ordered Ga₀.₇₅Al₀.₂₅As [Cm], (001) in-plane biaxial strain of -0.5% by GFN1-xTB (tight binding) (remark: without LO-TO splitting) → ω_max(Γ) 328 cm⁻¹
AlB₃As₄ [Imm2] by PBE0@PBE → calculated band gap 1.1 eV
ordered Ge₀.₇₅Si₀.₂₅O₂ [C2], (010) biaxial strain, ε∥ = +1.6%, ε⊥ = 0 by r²SCAN → hole eff. mass (directional harmonic avg.) 2.998 m0
B1 hafnium carbide by RPBE → volume per atom 13 Å3/atom
CdHg₂Te₃ [Imm2] by PBEsol → volume per atom 34 Å3/atom
In2GaAlSe6, sheet, +6% biaxial strain in its plane by HSE06 → CBM depth below vacuum 4.4 eV
InAs [Pa-3] by LDA (remark: doubtful: the k-mesh, or the interpolation on it, may be too coarse) → G_VRH 19.58 GPa, aggregate Young's modulus Y (VRH) 53.05 GPa, elastic stiffness coefficient c11 85.29 GPa, elastic stiffness coefficient c12 48.71 GPa, elastic stiffness coefficient c44 20.49 GPa, isotropic Poisson ratio (VRH) 0.355; vs measured: InAs (F-43m): shear modulus 28 GPa, Young's modulus 74 GPa, Poisson's ratio 0.282 (isotropic average of measured elastic constants)
Cs₃TaNb₂O₉ [Cm], keeping the Rb₃TaNb₂O₉ lattice by LDA (remark: doubtful) → hole eff. mass (directional harmonic avg.) 1.176 m0